First-principles data

Compound & Space group & Theory & Volume [Å^3/atom] & experiment \\
\hline
Y2Ni12P7 & P-6 & r2SCAN+rVV10 & 12 & - \\
Sr$_{3}$Ga$_{3}$TaSi$_{2}$O$_{14}$ & P321, #150 & DFT-r2SCAN & 13 & volume = 13.15 Å³/atom (diffraction) \\
Zn$_{3}$MnSe$_{4}$ & P-43m, #215 & r2SCAN+rVV10 & 23 & - \\
ZrSnSe$_{4}$ & P2/m, #10 & DFT-r2SCAN & 28 & - \\
Rb$_{3}$GaO$_{3}$ & C2/m, #12 & r2SCANh & 20 & - \\
YScSb & P4/nmm & r2SCAN+rVV10 & 25 & - \\
Sc$_{2}$SBr$_{2}$ & R-3m, #166 & rev-vdW-DF2 & 23 & - \\
BiZrO$_{4}$ & P-1, #2 & DFT-r2SCAN & 13 & - \\
GaTiF$_{6}$ & P-1, #2 & r2SCAN+U & 13 & - \\
KRu$_{4}$O$_{8}$ & I4/m, #87 & DFT-r2SCAN & 12 & volume = 11.72 Å³/atom (diffraction) \\
LuFe$_{4}$B & P6/mmm, #191 & DFT-r2SCAN & 13 & - \\
zinc-blende AlAs & F-43m & DFT-HSE06 & 23 & volume = 22.67 Å³/atom (diffraction) \\
BN & Fmm2 & r2SCAN+rVV10 & 9 & BN (F-43m): volume = 5.91 Å³/atom (diffraction) \\
Ca4TiN4 & P-1 & HSE06+D3 & 15 & volume = 15.77 Å³/atom (diffraction) \\
Mn3O4 & I41/amd & r2SCANh & 11 & volume = 11.25 Å³/atom (295 K, diffraction) \\
ordered Ba$_{0.5}$Sr$_{0.5}$O$_{2}$ & C2/m, #12 & r2SCAN+rVV10 & 15 & - \\